First-principles data

Ir6Ru2Cr [C2/m], +0.8% biaxial strain in the (001) plane by HSE06 => density of states N(E) averaged over approximately EF ± 0.2 eV 0.669 states/eV per atom
AuCr3 [Cmmm] by PBEsol (remark: not the ground state; doubtful) => density of states N(E) averaged over approximately EF ± 0.2 eV 0.956 states/eV per atom, average vF 3.275 10⁵ m/s
SrAs [C2/m] by optPBE-vdW (remark: doubtful: the average over energy may be far from the value at the Fermi level itself, and can even change the other way) => density of states N(E) averaged over approximately EF ± 0.2 eV 0.612 states/eV per atom
Ni3CoMn2 [Cmmm] by PBEsol => density of states N(E) averaged over approximately EF ± 0.2 eV 1.202 states/eV per atom, degree of spin polarisation around EF 35.24 %, highest spin magnetic moment among all atomic sites 2.732 Bohr magnetons
TiCu2Al [Fm-3m], on the lattice of TiIr2Al by LDA => density of states N(E) averaged over approximately EF ± 0.2 eV 0.447 states/eV per atom, average vF 4.752 10⁵ m/s
HfTa4C3N [Cm], +0.5% uniaxial strain along [100] by MVS => density of states N(E) averaged over approximately EF ± 0.2 eV 0.405 states/eV per atom
Al4Ni3Co [Pmmm], +2% biaxial strain in the (100) plane by r2SCAN => density of states N(E) averaged over approximately EF ± 0.2 eV 0.435 states/eV per atom, ⟨σ∥⟩ (tension positive) 5.238 GPa
PbNi6Ti [P4/mmm], on the lattice of TiNi6Ge by PBEsol => density of states N(E) averaged over approximately EF ± 0.2 eV 0.359 states/eV per atom, G_VRH 118.2 GPa, Young's modulus (Voigt–Reuss–Hill average) 312.5 GPa, elastic tensor component C11 405.2 GPa, elastic tensor component C12 240.0 GPa, elastic tensor component C13 239.2 GPa
Sn3Au3AgIn2 [P3m1] by r2SCAN+SOC (remark: doubtful) => density of states N(E) averaged over approximately EF ± 0.2 eV 0.290 states/eV per atom
Co2BaGe [P63/mmc], at 3 GPa by HSE06 => density of states N(E) averaged over approximately EF ± 0.2 eV 0.256 states/eV per atom, degree of spin polarisation around EF -25.87 %, highest spin magnetic moment among all atomic sites 1.917 Bohr magnetons
Al3GaNi4La2 [P-4m2] by PBEsol => density of states N(E) averaged over approximately EF ± 0.2 eV 0.797 states/eV per atom
Zn3Pt2Ce [P6/mmm], -3% biaxial strain in the (0001) plane by LDA => density of states N(E) averaged over approximately EF ± 0.2 eV 1.187 states/eV per atom, highest spin magnetic moment among all atomic sites 0.001 Bohr magnetons
Ni3Co5Pt2 [P3m1], at 5 GPa by BEEF-vdW => density of states N(E) averaged over approximately EF ± 0.2 eV 1.118 states/eV per atom, degree of spin polarisation around EF -71.75 %, highest spin magnetic moment among all atomic sites 1.880 Bohr magnetons
UGeS [I4/mmm] by LDA => density of states N(E) averaged over approximately EF ± 0.2 eV 1.567 states/eV per atom, degree of spin polarisation around EF 52.90 %, highest spin magnetic moment among all atomic sites 1.331 Bohr magnetons [observed: UGeS (P4/nmm): ordered moment = 1.26 μB (for U, 4 K, neutron powder diffraction)]
InCuPdHf [F-43m] by PBEsol => density of states N(E) averaged over approximately EF ± 0.2 eV 0.375 states/eV per atom, average vF 5.226 10⁵ m/s, G_VRH 43.36 GPa, Young's modulus (Voigt–Reuss–Hill average) 118.8 GPa, elastic tensor component C11 174.7 GPa, elastic tensor component C12 141.0 GPa
Ni2Co3Mn3 [Immm], +2% biaxial strain in the (100) plane by r2SCAN => density of states N(E) averaged over approximately EF ± 0.2 eV 1.063 states/eV per atom, degree of spin polarisation around EF 3.64 %, highest spin magnetic moment among all atomic sites 3.197 Bohr magnetons